DFT results

Compound & Symmetry & System & Theory & Remark & Result & measured \\
\hline
HfCuGa & P-62m & - & HSE06 hybrid DFT & - & electronic DOS in a window of about ±0.2 eV centered on the Fermi energy 0.199 states/eV per atom; Voigt–Reuss–Hill shear modulus 83.73 GPa; isotropic Young's modulus in the Voigt–Reuss–Hill (VRH) scheme 208.5 GPa; second-order elastic constant C$_{11}$ 242.9 GPa; second-order elastic constant C$_{12}$ 75.87 GPa; second-order elastic constant C$_{13}$ 96.69 GPa & - \\
Y$_{4}$AsN$_{2}$Se & P2/m & - & HSE06 hybrid DFT & - & calculated E$_{gap}$ 0.00 eV & - \\
HfCoSi & Pnma & shear strain of +1.8% between the [001] and [100] directions & mBEEF & - & electronic DOS in a window of about ±0.4 eV centered on the Fermi energy 0.646 states/eV per atom & - \\
Ca$_{3}$Y & P4/mmm & - & PET-OMAD-S (machine-learned potential) & - & E$_{f}$ 0.07 eV/atom & - \\
Pb$_{3}$Mg$_{2}$Se$_{5}$ & R$\bar{3}$m & under biaxial strain of +2% in the (11$\bar{2}$0) plane, other dimensions fixed & DFT (PBEsol) & - & calculated E$_{gap}$ 0.28 eV & - \\
Ag$_{2}$MnSeO$_{6}$ & R3 & - & LAK & doubtful & hole conductivity effective mass (directional harmonic mean) 2.156 m_e & - \\
Rb3MnH6 & Fm-3m & - & BLYP & - & magnetization M 0.20 μB/atom & - \\
B-Ta$_{2}$O$_{5}$ & - & biaxial ε$_{∥}$ = -1%, (100) plane & HSE06 hybrid DFT & - & a-axis length 12.89 Å; b lattice parameter 4.825 Å; unit-cell edge length c 5.484 Å; D$_{calc}$ 8.854 g cm⁻³; ⟨d$_{NN}$⟩ 1.891 Å; minimum distance from O to its nearest neighbors 1.838 Å & Ta2O5 (C2/c): a = 12.785, b = 4.854, c = 5.528 Å (X-ray powder diffraction, on the paper's own axes); unstrained Ta2O5 (phase not stated): density = 8.2 g/cm³ (given as specific gravity) \\
ScBiS & P4/nmm & - & HSE06 hybrid DFT & doubtful: it includes the strain energy of another functional's geometry & E$_{f}$ -1.01 eV/atom & - \\
Ba$_{2}$In$_{7}$Sn & P$\bar{4}$m2 & 0.5 GPa & DFT (PBEsol) & - & calculated E$_{gap}$ 0.00 eV & - \\
InAl2N2As & P3m1 & - & MS1 & - & calculated E$_{gap}$ 0.00 eV & - \\
Co4Pt3 & I4/mmm & - & LDA (VWN) & - & electronic DOS in a window of about ±0.2 eV centered on the Fermi energy 1.039 states/eV per atom; spin polarization near the Fermi level -50.09 %; highest spin moment of any atom 1.820 μ_B & - \\
Sr$_{2}$SeI$_{2}$ & P$\bar{3}$m1 & in the Sr$_{2}$TeI$_{2}$ lattice & rev-vdW-DF2 & - & median optical transition energy E$_{med}$ 6.134 eV & - \\
CsBaP & F$\bar{4}$3m & - & RPA@r²SCAN & - & E$_{f}$ -0.68 eV/atom & - \\
Nb2Sn3S3Se7 & P3m1 & - & PET-OMat-S (machine-learned potential) & doubtful: it includes the strain energy of another functional's geometry & E$_{f}$ -0.50 eV/atom & - \\
YLu$_{2}$TaO$_{7}$ & Cmcm & biaxial ε$_{∥}$ = +1.5%, (001) plane & DFT (PBEsol) & - & calculated E$_{gap}$ 3.14 eV & - \\
U$_{2}$Zr & P6/mmm & - & r2SCAN meta-GGA & - & calculated E$_{gap}$ 0.00 eV & - \\
ZrPd$_{6}$Ga & Amm2 & - & DFT (PBEsol) & - & V/N 15.0 Å³/atom & - \\
Zn$_{3}$STe$_{2}$ & P3m1 & - & HSE06 hybrid DFT & doubtful: it includes the strain energy of another functional's geometry & E$_{f}$ -0.65 eV/atom & - \\
TaWS$_{5}$ & C2/c & 1.5 GPa & DFT-LDA & - & calculated E$_{gap}$ 0.00 eV & - \\
Co$_{4}$Ge & C2/c & - & r2SCAN meta-GGA & - & electronic DOS in a window of about ±0.2 eV centered on the Fermi energy 0.618 states/eV per atom; spin polarization near the Fermi level -49.77 %; highest spin moment of any atom 1.822 μ_B & - \\
ThCuPO & P4/nmm & - & HSE06 hybrid DFT & - & electronic DOS in a window of about ±0.2 eV centered on the Fermi energy 0.022 states/eV per atom & - \\
Nb4Fe2NiPtSn4 & I-4 & - & HSE06 hybrid DFT & - & V/N 18.0 Å³/atom & - \\
BaMnBi$_{2}$O$_{8}$ & C2/m & - & vdW-DF-cx & - & calculated E$_{gap}$ 0.00 eV & - \\